First-principles data

Task: estimate the PET-MAD-S 1.6 (machine-learned potential) result for Hg6S2Se3Te [P3m1].
Answer: elastic modulus C44 11.12 GPa, Voigt-Reuss-Hill Poisson ratio ν_VRH 0.368, polycrystalline longitudinal sound velocity 2.904 km s⁻¹, polycrystalline shear wave velocity 1.328 km s⁻¹ and Debye temperature from elastic wave velocities 144.3 K

Q: What does SevenNet-0 (machine-learned potential) give for PbSn2Si2 [R3m]?
A: The elastic modulus C44 is 10.39 GPa, the Voigt-Reuss-Hill Poisson ratio ν_VRH is 0.387, the polycrystalline longitudinal sound velocity is 3.416 km s⁻¹, the polycrystalline shear wave velocity is 1.469 km s⁻¹ and the Debye temperature from elastic wave velocities is 157.8 K.

Q: What does Stillinger-Weber (force field) give for Hg6S5Se [P-4m2]?
A: The elastic modulus C44 is 28.03 GPa, the Voigt-Reuss-Hill Poisson ratio ν_VRH is 0.342, the polycrystalline longitudinal sound velocity is 3.511 km s⁻¹, the polycrystalline shear wave velocity is 1.723 km s⁻¹ and the Debye temperature from elastic wave velocities is 195.4 K.

Q: What does SevenNet-l3i5 (machine-learned potential) give for Mg2CdZnO4 [P4/mmm]?
A: The elastic modulus C44 is 73.10 GPa.

Task: estimate the PBE result for In3Sb2As [I-4m2].
Answer: elastic modulus C44 26.53 GPa, Voigt-Reuss-Hill Poisson ratio ν_VRH 0.281, H_V (empirical estimate) 3.098 GPa, polycrystalline longitudinal sound velocity 3.539 km s⁻¹, polycrystalline shear wave velocity 1.954 km s⁻¹ and Debye temperature from elastic wave velocities 199.8 K

Q: What does PET-OMat-S (machine-learned potential) give for TaCrN2 [R-3m]?
A: The elastic modulus C44 is 151.3 GPa, the Voigt-Reuss-Hill Poisson ratio ν_VRH is 0.327, the polycrystalline longitudinal sound velocity is 6.176 km s⁻¹, the polycrystalline shear wave velocity is 3.131 km s⁻¹ and the Debye temperature from elastic wave velocities is 490.5 K.

Task: estimate the PET-OMat-S (machine-learned potential) result for Ta2W3CN4 [P-6m2].
Answer: elastic modulus C44 99.87 GPa, Voigt-Reuss-Hill Poisson ratio ν_VRH 0.309, polycrystalline longitudinal sound velocity 5.908 km s⁻¹, polycrystalline shear wave velocity 3.106 km s⁻¹ and Debye temperature from elastic wave velocities 469.0 K

Q: What does LDA give for SbAlNP [R3m]?
A: The elastic modulus C44 is 48.96 GPa.

Task: estimate the MACE-MPA-0 (machine-learned potential) result for NiMn2CoFe4 [R3m].
Answer: elastic modulus C44 65.05 GPa

Q: What does MACE-MPA-0 (machine-learned potential) give for NbTaAl2Sr4O12 [I4/mmm]?
A: The elastic modulus C44 is 99.20 GPa.

Q: What does MACE-MPA-0 (machine-learned potential) give for TiO2 [P42/mnm] (at the lattice parameters of ZrO2)?
A: The elastic modulus C44 is 31.85 GPa, the Voigt-Reuss-Hill Poisson ratio ν_VRH is 0.185, the polycrystalline longitudinal sound velocity is 4.622 km s⁻¹, the polycrystalline shear wave velocity is 2.874 km s⁻¹ and the Debye temperature from elastic wave velocities is 397.7 K.
Measurements on unstrained TiO2 (phase not stated) find a transverse speed of sound of 5.13 km/s (298 K) and a Debye temperature of 781 K (298 K, from elastic constants, sound velocities). Measurements on unstrained TiO2 (rutile, P42/mnm) find a Poisson's ratio of 0.278 and a longitudinal speed of sound of 9.26 km/s (polycrystal, Hill average from single-crystal data).

Q: What does SevenNet-l3i5 (machine-learned potential) give for MnCa3O4 [P4/mmm] (remark: not the ground state)?
A: The elastic modulus C44 is 66.13 GPa, the Voigt-Reuss-Hill Poisson ratio ν_VRH is 0.254, the polycrystalline longitudinal sound velocity is 7.355 km s⁻¹, the polycrystalline shear wave velocity is 4.226 km s⁻¹ and the Debye temperature from elastic wave velocities is 587.1 K.

Q: What does PET-OMat-S (machine-learned potential) give for NbWC [P3m1]?
A: The elastic modulus C44 is 101.3 GPa, the Voigt-Reuss-Hill Poisson ratio ν_VRH is 0.293, the polycrystalline longitudinal sound velocity is 5.884 km s⁻¹, the polycrystalline shear wave velocity is 3.185 km s⁻¹ and the Debye temperature from elastic wave velocities is 445.1 K.

Task: estimate the PET-OMat-S (machine-learned potential) result for CsRbH2 [P4/mmm].
Answer: elastic modulus C44 2.05 GPa, Voigt-Reuss-Hill Poisson ratio ν_VRH 0.259, polycrystalline longitudinal sound velocity 2.506 km s⁻¹, polycrystalline shear wave velocity 1.429 km s⁻¹ and Debye temperature from elastic wave velocities 158.9 K

Q: What does revPBE give for CdLi3 [Fm-3m]?
A: The elastic modulus C44 is 18.76 GPa and the Voigt-Reuss-Hill Poisson ratio ν_VRH is 0.331.

Q: What does SevenNet-l3i5 (machine-learned potential) give for InScO3 [R32]?
A: The elastic modulus C44 is 65.44 GPa, the Voigt-Reuss-Hill Poisson ratio ν_VRH is 0.326, the polycrystalline longitudinal sound velocity is 6.754 km s⁻¹, the polycrystalline shear wave velocity is 3.434 km s⁻¹ and the Debye temperature from elastic wave velocities is 492.0 K.

Task: estimate the Stillinger-Weber (force field) result for ordered Hg0.5Zn0.5Se [P3m1] (ordering with P3m1 symmetry, 38% of pairs unlike).
Answer: elastic modulus C44 17.81 GPa, Γ-point frequency of the computational cell's topmost phonon branch 321.1 cm-1, relative energy vs. the P3m1 ordering with 25% heteroatomic pairs 0.001 meV atom⁻¹, Voigt-Reuss-Hill Poisson ratio ν_VRH 0.330, polycrystalline longitudinal sound velocity 3.583 km s⁻¹ and polycrystalline shear wave velocity 1.807 km s⁻¹

Task: estimate the SevenNet-0 (machine-learned potential) result for Ag3BSe3 [R-3c] (remark: doubtful: it relaxed to a cell whose proportions differ from the given one's by over 8%).
Answer: elastic modulus C44 12.63 GPa, Voigt-Reuss-Hill Poisson ratio ν_VRH 0.387, polycrystalline longitudinal sound velocity 3.007 km s⁻¹, polycrystalline shear wave velocity 1.290 km s⁻¹ and Debye temperature from elastic wave velocities 149.4 K

Q: What does PET-OMat-S (machine-learned potential) give for Al6CoIr3 [P3m1]?
A: The elastic modulus C44 is 65.91 GPa.

Q: What does PET-MAD-S 1.6 (machine-learned potential) give for Ta5VN6 [P-6]?
A: The elastic modulus C44 is 172.3 GPa, the Voigt-Reuss-Hill Poisson ratio ν_VRH is 0.249, the polycrystalline longitudinal sound velocity is 6.146 km s⁻¹, the polycrystalline shear wave velocity is 3.552 km s⁻¹ and the Debye temperature from elastic wave velocities is 525.9 K.

Task: estimate the AM05 result for ordered Zn0.25Cd0.75Se [P-43m].
Answer: elastic modulus C44 25.13 GPa, Voigt-Reuss-Hill Poisson ratio ν_VRH 0.365, polycrystalline longitudinal sound velocity 3.818 km s⁻¹, polycrystalline shear wave velocity 1.758 km s⁻¹ and Debye temperature from elastic wave velocities 197.4 K

Q: What does PET-OMAD-S (machine-learned potential) give for Ga2NP [P3m1] (at the lattice parameters of Al2NP)?
A: The elastic modulus C44 is 46.84 GPa.

Q: What does PET-OMAD-S (machine-learned potential) give for Ge3C [P-4m2]?
A: The elastic modulus C44 is 56.31 GPa, the Voigt-Reuss-Hill Poisson ratio ν_VRH is 0.290, the H_V (empirical estimate) is 7.758 GPa, the polycrystalline longitudinal sound velocity is 5.514 km s⁻¹, the polycrystalline shear wave velocity is 3.001 km s⁻¹ and the Debye temperature from elastic wave velocities is 389.7 K.

Q: What does PBEsol give for AlGa5N4As2 [P3m1]?
A: The elastic modulus C44 is 43.80 GPa, the Voigt-Reuss-Hill Poisson ratio ν_VRH is 0.292, the H_V (empirical estimate) is 8.386 GPa, the polycrystalline longitudinal sound velocity is 5.853 km s⁻¹, the polycrystalline shear wave velocity is 3.170 km s⁻¹ and the Debye temperature from elastic wave velocities is 431.3 K.

Task: estimate the SevenNet-0 (machine-learned potential) result for AlFeBi2O6 [R3] (remark: not the ground state).
Answer: elastic modulus C44 47.37 GPa, Voigt-Reuss-Hill Poisson ratio ν_VRH 0.200, polycrystalline longitudinal sound velocity 4.107 km s⁻¹, polycrystalline shear wave velocity 2.515 km s⁻¹ and Debye temperature from elastic wave velocities 361.4 K

Task: estimate the rigid-ion Morse (force field) result for CaZnO2 [R-3m].
Answer: elastic modulus C44 88.47 GPa, Voigt-Reuss-Hill Poisson ratio ν_VRH 0.301, polycrystalline longitudinal sound velocity 6.716 km s⁻¹, polycrystalline shear wave velocity 3.586 km s⁻¹ and Debye temperature from elastic wave velocities 532.2 K

Q: What does MACE-MPA-0 (machine-learned potential) give for ZnCuMg2O4 [P4/mmm]?
A: The elastic modulus C44 is 93.85 GPa, the Voigt-Reuss-Hill Poisson ratio ν_VRH is 0.296, the polycrystalline longitudinal sound velocity is 7.258 km s⁻¹, the polycrystalline shear wave velocity is 3.908 km s⁻¹ and the Debye temperature from elastic wave velocities is 607.5 K.

Q: What does PET-OMat-S (machine-learned potential) give for RuCuAl2 [P4/mmm]?
A: The elastic modulus C44 is 99.35 GPa, the Voigt-Reuss-Hill Poisson ratio ν_VRH is 0.263, the polycrystalline longitudinal sound velocity is 6.309 km s⁻¹, the polycrystalline shear wave velocity is 3.576 km s⁻¹ and the Debye temperature from elastic wave velocities is 498.2 K.

Task: estimate the MACE-MPA-0+D3(BJ) (machine-learned potential) result for SiSSe [P3m1].
Answer: elastic modulus C44 5.60 GPa

Task: estimate the PET-OMat-S (machine-learned potential) result for TiHfCs4Cl12 [R-3m].
Answer: elastic modulus C44 3.50 GPa

Task: estimate the PET-OMat-S (machine-learned potential) result for Hf5SiN8 [R-3m].
Answer: elastic modulus C44 62.87 GPa, Voigt-Reuss-Hill Poisson ratio ν_VRH 0.312, polycrystalline longitudinal sound velocity 5.776 km s⁻¹, polycrystalline shear wave velocity 3.018 km s⁻¹ and Debye temperature from elastic wave velocities 432.9 K

Task: estimate the MACE-MPA-0 (machine-learned potential) result for 2H-ZnS.
Answer: elastic modulus C44 26.19 GPa, Voigt-Reuss-Hill Poisson ratio ν_VRH 0.304, polycrystalline longitudinal sound velocity 5.238 km s⁻¹, polycrystalline shear wave velocity 2.780 km s⁻¹ and Debye temperature from elastic wave velocities 339.2 K
Experimentally, ZnS (P63mc) has a C44 of 28.6 GPa and a Poisson's ratio of 0.31 (single crystal). Experimentally, ZnS (F-43m) has a transverse speed of sound of 2.78 km/s (from the shear modulus and density). Experimentally, ZnS (sphalerite, F-43m) has a longitudinal speed of sound of 5.38 km/s. Experimentally, ZnS (zincblende, F-43m) has a Debye temperature of 315 K.